monoclinic gold copper germanide (Au8CuGe2) (C2/m, monoclinic)
functional: PBEsol
volume: 17 Å^3/atom

trigonal HgGaTeI (P3m1, trigonal), two-dimensional structure, 2 layers
functional: rVV10
me*: 0.11 mₑ

rhombohedral Ti3Nb3Ir2 intermetallic (R32, rhombohedral), neutral Nb on the Ir site, 32-atom cell
functional: PBEsol
DOS within ~0.4 eV of EF: 0.928 states/eV per atom

zircon-type ScAsO4 (110) (I4_1/amd, tetragonal), 4.8 Å film
functional: HSE06
theoretical electronic band gap: 5.2 eV

Pb4SnTe5 (I4/mmm), (100) surface, 9.1 Å film
functional: PBEsol
electron affinity: 4.0 eV

hexagonal Mg3BN3 (0001) (P6_3/m, hexagonal), 11.2 Å film
functional: sX-LDA
VBM depth below vacuum: 5.5 eV

orthorhombic SiSn (001) (Fmmm, orthorhombic), 21.9 Å film, hydrogen-capped
functional: HSE06
VBM depth below vacuum: 4.2 eV

monoclinic niobium tungsten selenide (Nb4WSe10) (Cm, monoclinic), neutral Se vacancy (site 3 of 10), 45-atom cell
functional: rev-vdW-DF2
DOS within ~0.4 eV of EF: 0.656 states/eV per atom

hexagonal calcium copper germanide (Ca2Cu3Ge) (P6_3/mmc, hexagonal), Ga-for-Ge substitution, 1 in 6
functional: PBEsol
energy of substitution: 0.3 eV

Ba2Au6ZnGa (R-3m), (11-20) surface, 10.3 Å film
functional: r2SCAN
specific surface energy: 0.6 J/m²

Ag6Al (R-3), (11-20) surface, 11.3 Å film
functional: MS0
theoretical electronic band gap: 0.0 eV

monoclinic strontium iron tantalum oxide (Sr2FeTaO6) (P2_1/c, monoclinic), (010) surface, 11.2 Å film
functional: HSE06
remark: not the ground state
theoretical electronic band gap: 2.9 eV
observed: Sr2FeTaO6 (alloy, Pnma): band gap 2.08 eV (nanostructure, diffuse reflectance)

C14 Laves phase ScTc2 (P63/mmc), (10-10) surface, 13.5 Å film
functional: r2SCAN+SOC
theoretical electronic band gap: 0.0 eV
observed: bulk ScTc2 (P63/mmc): band gap 0 eV (a metal, no gap)

cubic LaOH (F-43m, cubic), neutral O vacancy, 24-atom cell, from the pure elements
functional: HSE06
remark: doubtful: it includes the strain energy of another functional's geometry
defect formation enthalpy ΔHf: 6.6 eV

monoclinic chromium manganese selenide (CrMnSe4) (P2/m, monoclinic), two-dimensional structure, 1 layer
functional: r2SCAN+rVV10
magnetic moment per atom: 0.9 μ_B/atom

HfPtNi4 (F-43m), Cu substituting for Pt, 1 in 4
functional: r2SCAN
DOS within ~0.4 eV of EF: 0.940 states/eV per atom